Computed values

Ce2MgSn2 [P4/mbm, No. 127] / r²SCAN / mass per unit volume: 6.20 g/cm^3 / cohesive energy: 3.90 eV atom⁻¹
NaCuFe2S4 [Pc, No. 7] / r²SCAN / mass per unit volume: 3.35 g/cm^3 / decomposition energy ΔEd (compound minus competing phases): 21 meV per atom / cohesive energy: 3.97 eV atom⁻¹
Sr2CoSbO6 [Cmc21, No. 36] / r²SCAN / total magnetic moment per atom: 0.00 μB per atom
Li2(BF4)F [I41/amd, No. 141] / HSE06 / calculated band gap: 10.09 eV
Ba2TiReO6 [R-3m, No. 166] / r²SCAN+U / ΔHf: -2.91 eV atom⁻¹
NiCoF6 [P-1, No. 2] / r²SCAN+U / maximum local moment m_max: 3.05 μ_B / Js: 0.00 T / lowest energy among non-FM spin configurations, referenced to FM: -50.7 meV per magnetic atom
Eu2HClF2 [Pmn21, No. 31] / r²SCAN / calculated band gap: 1.33 eV
SrBe2Sb2 [P-3m1, No. 164] / r²SCAN / average volume per atom: 23.8 Å³/atom
disilyl telluride (Si2H6Te) [Pnn2, No. 34] / r²SCAN+rVV10 / average volume per atom: 16.3 Å³/atom
NaMgAs [P4/nmm, No. 129] / HSE06 / calculated band gap: 1.76 eV
L12 Pt3Zn [Pm-3m, No. 221] / PBE / bulk modulus B: 213 GPa
CaIr2O4 [P2/m] / r²SCAN+rVV10 / ΔHf: -1.39 eV atom⁻¹
Na2ThF6 [P321, No. 150] / r²SCAN / modulus of elasticity in shear: 29.1 GPa / modulus of elasticity in tension: 75 GPa
VMn2Zn [Fm-3m, No. 225] / PBEsol / calculated band gap: 0.00 eV
SmCuP2 [I4/mmm] / the Hubbard-I limit (on PBEsol, with multiplets scaled to measurement) / unoccupied 4f state energy measured from the Fermi energy: 1.80 eV / Ln valence from DFT+Hubbard-I: 3
Mn2RuPd9 [Cmmm, No. 65] / r²SCAN / total magnetic moment per atom: 1.15 μB per atom